PbSiPSb (R3m, No. 160) | HSE06@PBE | calculated VBM–CBM gap 0.93 eV
TiWAl intermetallic (P6̄m2, No. 187) | PBEsol | C44 -3.21 GPa
TaNb3CN3 (Pmm2) | PBEsol | DOS within ~0.2 eV of EF 0.372 states/eV per atom
tungsten telluride (WTe₂), two-dimensional structure | HSE03 | ionisation energy 4.93 eV
GaIn₃Sb₂As₂ (R3m, No. 160) | vdW-DF-C09 | V/N 30.7 Å³ per atom
yttrium scandium gallium nitride (YScGa₂N₄) (Cm, No. 8), on the lattice of YScAl2N4 | r²SCAN | mean NN distance 2.088 Å | mean radius of the first coordination shell around the gallium site 2.151 Å
ZnCd₇S₄Te₄ (R3m, No. 160) | PET-OMat-S (machine-learned potential) | ΔEf -0.50 eV atom⁻¹
L12 Co₃Ta | PBEsol | lowest optical phonon frequency at Γ (imaginary shown as negative) 175.1 1/cm
B2 AlNi (Pm3̄m, No. 221) | AM05 | C44 137.8 GPa | polycrystalline Poisson's ratio ν (Hill average) 0.301 | speed of sound (longitudinal, polycrystalline) 6.865 km/s | speed of sound (shear waves, polycrystal) 3.662 km/s | Debye temperature from elastic wave velocities 535.7 K; vs measured: C44 116.8 GPa (single crystal), Poisson's ratio 0.318 (ultrasonic pulse-echo)
tantalum titanium vanadium carbide (Ta₂TiVC₄) (P2/m, No. 10), +1% biaxial strain in the (001) plane | PBEsol | maximum first-shell bond length around carbon 2.210 Å | lattice strain perpendicular to the (001) planes -0.618 %
lithium barium manganese fluoride (LiBaMn₂F₁₁) (I4/mcm, No. 140) | PBE+U | ΔEf -2.93 eV atom⁻¹
hafnium tin sulfide (HfSnS₄) (I4₁/a, No. 88) | LDA (remark: doubtful: it includes the strain energy of another functional's geometry) | E − E(R3̄m) -191.2 meV atom⁻¹
FeAg₂GeO₄ (Pc, No. 7) | r²SCAN | net spin moment 0.53 μB/atom
BaGeF₆ (R3̄m, No. 166), +2.4% biaxial strain in the (0001) plane, other dimensions held | PBE | half-trace of the in-plane stress tensor (compression negative) 2.079 GPa
magnesium titanium sulfide (MgTiS₃) (P4mm, No. 99) | PBE0 | calculated VBM–CBM gap 2.73 eV
WMoS4 (P-3m1), -1% biaxial strain in the (0001) plane | LDA | E_strain 3.552 meV atom⁻¹ | half-trace of the in-plane stress tensor (compression negative) -3.368 GPa